DFT results

formula  symmetry  case  method  remark  result  experiment
ZrSn3S8  -  two-dimensional structure, in-plane ε_xx = ε_yy = +2.4%  DFT-LDA  -  ionization energy 6.93 eV  -
WMoN2  P3m1  at 2 GPa  GGA-PBE  -  density of states within about 0.2 eV of the Fermi level 0.334 states/eV per atom  -
tetragonal GeSiS4  I-4  -  PET-OMat-S (machine-learned potential)  -  elastic constant C44 23.34 GPa; Poisson's ratio (Hill average) 0.206; longitudinal speed of sound in a polycrystal 4.098 km/s; transverse speed of sound in a polycrystal 2.495 km/s; elastic Debye temperature 282.6 K  -
CsSrF3  R-3c  -  GGA-PBEsol  -  mean electronic relative permittivity 2.299; long-wavelength refractive index (mean over directions) 1.516; birefringence (extraordinary less ordinary index) -0.007  -
hexagonal Y2InGaS6  P-6m2  under an applied pressure of 3 GPa  r²SCAN  -  lattice constant a 4.178 Å; lattice constant c 15.15 Å; density 4.022 g/cm³; mean distance to the nearest neighbour 2.500 Å; shortest distance from S to its first shell of neighbours 2.364 Å; longest distance from S to its first shell of neighbours 2.754 Å  -
Li2TaNbO6  C2/c  -  DFT-LDA  -  density 5.587 g/cm³; mean distance to the nearest neighbour 1.969 Å; lattice constant a 4.992 Å; lattice constant b 9.522 Å; lattice constant c 9.864 Å; β of the conventional cell 103.3 °  -
rhombohedral Mo2N  R-3m  under +3.38% shear between [0001] and [1-100]  GGA-PBEsol  -  theoretical band gap 0.00 eV  unstrained Mo2N (phase not stated): band gap = 0 eV (a metal, no gap)
rhombohedral W4Nb  R-3m  -  PET-OMAD-S (machine-learned potential)  without LO-TO splitting  highest zone-center phonon frequency 230 cm-1  -
Pb2SnTiO6  R3m  +0.8% uniaxial strain along [0001]  GGA-PBE  -  lattice constant a 5.728 Å; lattice constant c 14.30 Å; density 8.299 g/cm³; mean distance to the nearest neighbour 2.081 Å; shortest distance from Sn to its first shell of neighbours 2.034 Å; longest distance from Sn to its first shell of neighbours 2.148 Å  -
trigonal Hf4S5Se3  P3m1  -  PBE+D3(BJ)  -  theoretical band gap 0.15 eV  -
MnBr2  C2/m  +3% shear strain between [010] and [001]  GGA-PBE  -  net magnetic moment 0.00 μB/atom  -
CsLaMoO5  P4/nmm  at 9 GPa  GGA-PBEsol  -  change in volume -16.31 %  -
hexagonal HfB2  P6/mmm  under an applied pressure of 16 GPa  GGA-PBE  -  volume 9.4 Å³/atom  HfB2 (P6/mmm) at ambient pressure: volume = 9.90 Å³/atom (diffraction)
orthorhombic Sc2Ni4Al3C3  Cmcm  -  GGA-PBE  -  formation energy -0.20 eV/atom  -
orthorhombic CSi7  Amm2  -  GFN1-xTB (tight binding)  without LO-TO splitting  highest zone-center phonon frequency 509 cm-1  -
cubic LiRuCd2  Fm-3m  -  DFT-LDA  without LO-TO splitting  highest zone-center phonon frequency 350 cm-1  -
orthorhombic AlBN2  Pmc21  [100] axis strained uniaxially by +3%  GGA-PBEsol  -  longest distance from Al to its first shell of neighbours 1.892 Å; mean transverse strain -0.496 %  -
TaVGe2Si2  Cm  -  GGA-PBE  -  volume 14.9 Å³/atom  -
cubic Hf3TiN4  Pm-3m  under biaxial strain of +3% in the (001) plane  PET-OMAD-S (machine-learned potential)  -  energy relative to the unstrained cell 33.71 meV/atom; mean in-plane stress, positive in tension 15.57 GPa  -
monoclinic ScGaSi2O7  C2  -  GGA-PBEsol  -  mean electron effective mass 0.62 m_e  -
B2 NiMn  -  lattice parameters set to NiZn values  GGA-PBE  -  net magnetic moment 2.19 μB/atom  -
cubic RbNiF3  -  lattice parameters set to KNiF3 values  GGA-PBE  -  net magnetic moment 0.00 μB/atom  unstrained RbNiF3 (6H, P63/mmc): saturation moment per atom = 0.152 μB
orthorhombic YIn2N3  Immm  -  DFT-LDA  -  theoretical smallest direct gap 0.640 eV  -
Ga3AlN2P2  Cm  -0.8% uniaxial strain along [010]  PET-OMat-S (machine-learned potential)  -  volume 15.6 Å³/atom  -
fluorite CdF2  Fm-3m  +2.4% biaxial strain in the (111) plane  GGA-PBE  -  theoretical smallest direct gap 3.286 eV  unstrained CdF2 (Fm-3m): smallest direct gap = 8.7 eV
tetragonal Ba2TiTaO6  P4/mmm  -  SevenNet-0 (machine-learned potential)  -  elastic constant C44 85.28 GPa  -
rhombohedral FeF3  R-3c  under biaxial strain of +3% in the (0001) plane  GGA-PBE  doubtful  lattice constant a 5.581 Å; lattice constant c 13.23 Å; shortest distance from Fe to its first shell of neighbours 1.952 Å; longest distance from Fe to its first shell of neighbours 1.952 Å; strain normal to the (0001) plane -1.812 %  unstrained FeF3 (R-3c): a = 5.194, c = 13.335 Å (diffraction)
rhombohedral HfNb4C5  R-3m  under biaxial strain of +2.4% in the (0001) plane  GGA-PBE  doubtful  density of states within about 0.2 eV of the Fermi level 0.243 states/eV per atom  -
hexagonal Fe5Ni  P-6m2  -  GGA-PBE  doubtful  density of states within about 0.2 eV of the Fermi level 1.343 states/eV per atom; spin polarisation near the Fermi level 14.23 %; largest spin moment on one atom 1.441 μB  -
rhombohedral In4P3As  R3m  under +3.38% shear between [1-100] and [0001]  GGA-PBEsol  -  energy relative to the unstrained cell 2.555 meV/atom; shear stress 0.933 GPa  -
rhombohedral Bi2S3  R-3m  [11-20] axis strained uniaxially by +1%  DFT-LDA  -  theoretical band gap 0.38 eV  unstrained Bi2S3 (Pnma): band gap = 1.3 eV (direct)
tetragonal TiWO5  I4mm  -  GGA-PBE  -  density 4.176 g/cm³; mean distance to the nearest neighbour 1.856 Å; lattice constant a 5.169 Å; lattice constant c 9.279 Å; mean distance from the Ti site to its 5 nearest neighbours 1.901 Å  -